First-principles data

We ran PBE+D3(BJ) on monoclinic HfMoS4 (space group P2/m, monoclinic) and found that its cell volume per atom is 19 Å^3/atom.
We ran PBE+D3 on a sheet of Bi2Te3 (+1% biaxial strain in its plane) and found that its strain energy per atom is 1.517 meV/atom and its mean in-plane 2D stress (positive = tensile) is 0.711 N/m.
When cubic GeTi2O4 (space group Fd-3m, cubic) is calculated with PBE, the formation energy from the elements is -2.2 eV atom⁻¹.
We ran rigid-ion Morse (force field) on monoclinic ordered Si0.5Ge0.5O2 (space group P2_1/c, monoclinic) ((001) in-plane biaxial strain of +1.5%) and found that its strain energy per atom is 5.358 meV/atom and its mean in-plane stress (negative in compression) is 6.161 GPa.
We ran PET-OMat-S (machine-learned potential) on trigonal TaWS3Se (space group P3m1, trigonal) (remark: doubtful: it includes the strain energy of another functional's geometry) and found that its formation energy from the elements is -0.8 eV atom⁻¹.
We ran PBE on monoclinic TiMoN2O2 (space group C2/m, monoclinic) ((010) in-plane biaxial strain of -0.5%) (remark: doubtful) and found that its hole effective mass mh* harmonically averaged over directions is 1.886 m₀.
We ran rev-vdW-DF2 on cubic AsTe (space group Fm-3m, cubic) ((001) in-plane biaxial strain of +0.5%) and found that its lowest zone-center optical phonon frequency (negative if imaginary) is 129.4 cm-1.
We ran GFN1-xTB (tight binding) on trigonal GeC (space group P3m1, trigonal) (ε_biax = -4.5% in the (0001) plane, all other strains zero) (remark: without LO-TO splitting) and found that its highest Γ-point phonon frequency is 755 cm-1.
When orthorhombic Ag2NiSn (space group Pmm2, orthorhombic) ((001) in-plane biaxial strain of +4.5%) is calculated with SevenNet-l3i5 (machine-learned potential), the strain energy per atom is 19.21 meV/atom and the mean in-plane stress (negative in compression) is 3.981 GPa.
We ran SCAN on tetragonal TiMoN (space group I4_1md, tetragonal) (uniaxial strain ∥ [100]: -2.4%) and found that its DOS near EF (about ±0.2 eV) is 0.731 states/eV per atom.
We ran LDA on orthorhombic WVS3Te (space group Pmn2_1, orthorhombic) (remark: doubtful) and found that its DOS near EF (about ±0.4 eV) is 0.490 states/eV per atom.
We ran LDA (VWN) on hexagonal PbGe (space group P6_3mc, hexagonal) and found that its DOS near EF (about ±0.2 eV) is 0.189 states/eV per atom and its average Fermi velocity is 4.910 10⁵ m/s.
When rhombohedral CaCo4O8 (space group R-3m, rhombohedral) (uniaxial strain ∥ [0001]: +1%) is calculated with PBEsol, the highest spin magnetic moment among all atomic sites is 0.415 μ_B, the strain energy per atom is 0.332 meV/atom and the axial stress under uniaxial loading (tensile positive) is 1.058 GPa.
When monoclinic CoNiGeSi (space group Pm, monoclinic) (shear strain of +6.75% between the [001] and [010] directions) is calculated with PET-OMat-S (machine-learned potential), the strain energy per atom is 15.81 meV/atom and the shear stress is 5.922 GPa.
When tetragonal SrPd2Ge2 (space group I4/mmm, tetragonal) is calculated with r2SCAN, the DOS near EF (about ±0.2 eV) is 0.525 states/eV per atom.
We ran SCAN on zinc-blende HfC and found that its cell volume per atom is 16 Å^3/atom.
When monoclinic Y3AlO6 (space group Cm, monoclinic) ((001) in-plane biaxial strain of -2.4%) is calculated with PBE, the calculated band-gap energy is 4.1 eV.
When orthorhombic HfWO5 (space group Pmm2, orthorhombic) ((001) in-plane biaxial strain of +1%) is calculated with HSE06@PBE, the calculated band-gap energy is 1.5 eV.
When a sheet of MoSe2 (+1.5% biaxial strain in its plane) is calculated with PBEsol, the strain energy per atom is 5.588 meV/atom and the mean in-plane 2D stress (positive = tensile) is 2.037 N/m.
When orthorhombic Li2CoCl4 (space group Cmmm, orthorhombic) (uniaxial strain ∥ [010]: +0.5%) is calculated with PBE, the highest spin magnetic moment among all atomic sites is 2.444 μ_B. In experiments on unstrained Li2CoCl4 (Cmmm), the ordered moment is 2.1 μB (for Co, 1.5 K, zero-field neutron powder diffraction).
When monoclinic Th2MnN3 (space group C2/m, monoclinic) is calculated with r2SCAN, the cell volume per atom is 14 Å^3/atom.
When orthorhombic ordered NaCl0.75Br0.25 (space group Pmmm, orthorhombic) is calculated with LDA, the crystal density is 2.845 g/cm^3, the average nearest-neighbor distance is 2.827 Å, the lattice parameter a is 3.447 Å, the cell parameter along the b axis is 5.162 Å, the unit cell dimension c is 9.125 Å and the first-shell ⟨d⟩ at the Na site is 3.108 Å.
When VPdGe (space group P4/nmm) is calculated with PET-MAD-S 1.6 (machine-learned potential), the C11 is 194.1 GPa, the C12 is 157.5 GPa, the C13 is 95.87 GPa, the C33 is 313.1 GPa and the C44 is -1.09 GPa.
When B2 TiRu (space group Pm-3m) is calculated with PBE, the C44 is 87.86 GPa.
We ran r2SCAN on monoclinic LaLuTaNbO8 (space group P2, monoclinic) ((010) in-plane biaxial strain of -2%) and found that its cell volume per atom is 13 Å^3/atom.
We ran PET-OMAD-S (machine-learned potential) on tetragonal Nb2CN (space group P4/nmm, tetragonal) (uniaxial strain ∥ [001]: -1.6%) and found that its strain energy per atom is 4.165 meV/atom and its axial stress under uniaxial loading (tensile positive) is -7.987 GPa.
We ran PBE on rhombohedral PtNi2TeO6 (space group R3, rhombohedral) (uniaxial strain ∥ [11-20]: -0.8%) and found that its mean transverse normal strain is 0.332 %.
We ran LDA on WCrCN (space group I-4m2) and found that its net magnetic moment μ is 0.4 μ_B/atom.
We ran SevenNet-l3i5+D3(BJ) (machine-learned potential) on trigonal ordered In0.75Ga0.25Se (space group P3m1, trigonal) (remark: without LO-TO splitting) and found that its highest Γ-point phonon frequency is 250 cm-1.
We ran r2SCAN on tetragonal Y6GaC2Pb (space group P4/mmm, tetragonal) and found that its calculated band-gap energy is 0.0 eV.
When Ga4Al2As5Sb (space group Pm) is calculated with HSE06, the calculated band-gap energy is 1.1 eV.
When trigonal ordered Sn0.25Si0.75 (space group P-3m1, trigonal) (ε_biax = -1.5% in the (10-10) plane, all other strains zero) is calculated with PBEsol, the strain energy per atom is 6.018 meV/atom and the mean in-plane stress (negative in compression) is -2.883 GPa.